First-principles data

1. Au4 In1 (space group P-6m2, No. 187): PET-OMat-S (machine-learned potential) (remark: doubtful: it relaxed to a cell whose proportions differ from the given one's by over 8%) volume 19.4 Å³ per atom
2. F6 K1 Na1 Zn2 (space group Fm-3m, No. 225), uniaxial [001] strain of +3%: SevenNet-l3i5 (machine-learned potential) volume 13.9 Å³ per atom
3. ordered GaP0.25As0.75 (space group Amm2, No. 38), in the unit cell of Al4PAs3: B3LYP calculated energy gap 1.81 eV; vs expt.: GaP0.25As0.75 (alloy, F-43m): band gap 1.72 eV (film, photoluminescence)
4. Al3 As1 P2 (space group P3m1, No. 156), uniaxial [0001] strain of +0.5%: PBE+D3(BJ) volume 21.1 Å³ per atom
5. Ga4 N3 Sb1 (space group P-43m, No. 215): LAK (remark: doubtful) density of electronic states g(E) within roughly 0.2 eV on either side of the Fermi level 0.179 states/eV per atom
6. ordered Hf0.5Ti0.5Si (space group Cmmm, No. 65): PBE density of electronic states g(E) within roughly 0.2 eV on either side of the Fermi level 0.492 states/eV per atom, Fermi velocity averaged over the Fermi surface 4.056 10⁵ m/s
7. Mo3ReS5Se3 (space group P3m1): optB88-vdW E_f -0.85 eV/atom
8. Cd1 Se1 (space group Fm-3m, No. 225): PET-MAD-S 1.6 (machine-learned potential) volume 22.9 Å³ per atom; vs expt.: Cd1 Se1 (P63mc): volume 28.05 Å³/atom (diffraction)
9. TlGaBi2 (space group P4/mmm): PBEsol (remark: doubtful: it includes the strain energy of another functional's geometry) E_f 0.08 eV/atom
10. Co3 Mo2 Pt3 (space group Pmmm, No. 47): PBEsol volume 13.2 Å³ per atom
11. ordered Hf0.5Zr0.5O2 (space group Pmmn, No. 59), under biaxial strain of -3% in the (001) plane: PBEsol lattice parameter along the a axis 3.462 angstrom, lattice parameter b 3.462 angstrom, unit-cell parameter c 10.47 angstrom, crystallographic density D_x 8.834 g/cm^3, mean nearest-neighbor separation 2.037 angstrom, minimum first-shell distance around Hf 2.031 angstrom
12. rock-salt CsCl (space group Fm-3m): rSCAN (remark: doubtful) directional harmonic mean hole mass ⟨1/m_h*⟩⁻¹ 2.094 m_0
13. Hf1 N8 Si5 (space group Pm, No. 6): PET-MAD-S 1.6 (machine-learned potential) frequency of the lowest Γ-point optical mode (negative values denote imaginary frequencies) 63.42 cm-1
14. Al1 Cu2 In1 O4 (space group P-3m1, No. 164), under biaxial strain of +1% in the (10-10) plane: HSEsol calculated smallest direct gap 3.162 eV
15. TaTiO4 (space group Cmmm): r2SCAN density of electronic states g(E) within roughly 0.2 eV on either side of the Fermi level 0.417 states/eV per atom, spin polarization near the Fermi level 73.10 %, largest atomic spin magnetic moment 0.578 Bohr magnetons
16. Ge1 Ir1 Pt1 Si1 (space group Pm, No. 6), in the unit cell of PtNiGeSi: r2SCAN density of electronic states g(E) within roughly 0.2 eV on either side of the Fermi level 0.148 states/eV per atom